DFT results

Task: estimate the LDA result for SiS2 (space group P3221) (at 1.5 GPa).
Answer: volume 20 Å³ per atom
In experiments on SiS2 (I-42d) at ambient pressure, the volume is 21.34 Å³/atom (diffraction).

Task: estimate the MACE-MPA-0 (machine-learned potential) result for TcNaRb2O4 (space group #82) (remark: without LO-TO splitting).
Answer: top optical phonon 728 cm⁻¹

Q: What does r2SCAN give for Ti3Ta2NbW3Al3 (space group Imm2)?
A: The mean distance from Ta to its 8 nearest neighbours is 2.771 Å.

Q: What does HISS give for InAu2Pt (space group #123)?
A: The density of states within about 0.2 eV of the Fermi level is 0.346 states/eV per atom and the mean Fermi velocity is 9.101 10⁵ m/s.

Task: estimate the r2SCAN result for Al2ZnTi (space group #139).
Answer: resistivity times mean free path, ρλ (in the basal plane) 9.534 10⁻¹⁶ Ω m² and resistivity times mean free path, ρλ (along c) 9.335 10⁻¹⁶ Ω m²

Task: estimate the PBEsol result for BiYRa2O6 (space group #12).
Answer: lattice constant a 10.58 Å, lattice constant b 6.107 Å, lattice constant c 6.111 Å, density 8.717 g/cm³, mean distance to the nearest neighbour 2.288 Å and β of the conventional cell 125.3 °

Q: What does PBEsol give for AgIn3Ga2S4Se4 (space group P-4) (remark: doubtful: the gap is so narrow that the bands may be inverted)?
A: The hole mass (harmonic mean over directions) is 0.871 m_e.

Task: estimate the HSE06 result for AlGa3InAs2Sb3 (space group #8) (at p = 4.5 GPa) (remark: without LO-TO splitting).
Answer: top optical phonon 357 cm⁻¹

Task: estimate the rMS-RPBEl result for Zr2SSeTe2 (space group #156).
Answer: density of states within about 0.2 eV of the Fermi level 0.166 states/eV per atom

Task: estimate the HSE06 result for Ga2In3P4As (space group #44) (-1.5% (001) biaxial strain, out-of-plane dimension fixed).
Answer: calculated band gap 1.5 eV

Task: estimate the HSE06 result for 2H-WTe2 (space group #194).
Answer: calculated smallest direct gap 1.355 eV

Task: estimate the HSE06 result for Y2RuCo3 (space group R-3m) (on the lattice of Sc2RuCo3).
Answer: calculated band gap 0.0 eV

Q: What does r²SCAN+D3(BJ) give for HfSnSe2Te2 (space group P-3m1) (-1.2% uniaxial strain along [0001])?
A: The lowest optical phonon at the zone centre (negative if imaginary) is 23.38 cm⁻¹.

Q: What does r2SCAN give for GaInSTe2 (space group #9) (biaxially strained by -1% in the (001) plane) (remark: without LO-TO splitting)?
A: The top optical phonon is 371 cm⁻¹.

Q: What does HSE06 give for CrWNb4 (space group #123)?
A: The lowest optical phonon at the zone centre (negative if imaginary) is 41.76 cm⁻¹.

Q: What does PBEsol give for stannite ZnCu2SiTe4 (+1.5% uniaxial deformation along [110], cell otherwise fixed) (remark: without LO-TO splitting)?
A: The top optical phonon is 338 cm⁻¹.

Task: estimate the SevenNet-0 (machine-learned potential) result for Ca2SnF8 (space group C2/m).
Answer: energy of formation -3.2 eV per atom

Q: What does SevenNet-l3i5 (machine-learned potential) give for CuSrBr4 (space group #140)?
A: The shear modulus (Hill average) is 5.28 GPa, the Young's modulus (Hill average) is 14.91 GPa, the elastic constant C11 is 40.20 GPa, the elastic constant C12 is 22.04 GPa, the elastic constant C13 is 20.73 GPa and the elastic constant C33 is 48.52 GPa.

Task: estimate the PBEsol result for rutile GeO2 (space group P42/mnm) (+2% uniaxial strain along [001]).
Answer: calculated band gap 1.4 eV
In the lab, unstrained GeO2 (rutile, P42/mnm) shows a band gap of 4.68 eV.

Task: estimate the HSE06 result for In2ZnSSe3 (space group #1).
Answer: volume 27 Å³ per atom

Task: estimate the HSE06 result for GaCd2LiTe4 (space group #121).
Answer: calculated smallest direct gap 2.084 eV

Task: estimate the mBJ result for Pb3SnO4 (space group #107).
Answer: calculated band gap 1.9 eV

Q: What does SG4 give for Si2C (space group #119)?
A: The density of states within about 0.2 eV of the Fermi level is 0.233 states/eV per atom.

Q: What does BEEF-vdW give for AuSrP (space group #187)?
A: The energy of formation is -0.9 eV per atom.

Q: What does LDA give for RbLaSnBr6 (space group P312) (remark: doubtful)?
A: The hole mass (harmonic mean over directions) is 3.910 m_e.

Q: What does HSE06 give for AcOH (space group #166)?
A: The energy of formation is -2.3 eV per atom.

Task: estimate the RS-DDH result for KSeO2Br (space group P21/m).
Answer: calculated smallest direct gap 2.873 eV

Q: What does v2-sregTM give for CuAl5 (space group P-1)?
A: The calculated band gap is 0.0 eV.

Q: What does GW (G0W0@PBEsol) give for Cu4Cs4Te3Se (space group #8) (-4.5% uniaxial deformation along [100], cell otherwise fixed)?
A: The calculated band gap is 2.4 eV.

Q: What does r²SCAN+D3(BJ) give for Mg2CaNP (space group #123)?
A: The volume is 16 Å³ per atom.

Task: estimate the HSE06 result for InAl4Sb4P (space group Cm) (remark: without LO-TO splitting).
Answer: top optical phonon 397 cm⁻¹

Q: What does MS0 give for Zn2Ge2P3Sb (space group #5)?
A: The calculated smallest direct gap is 1.113 eV.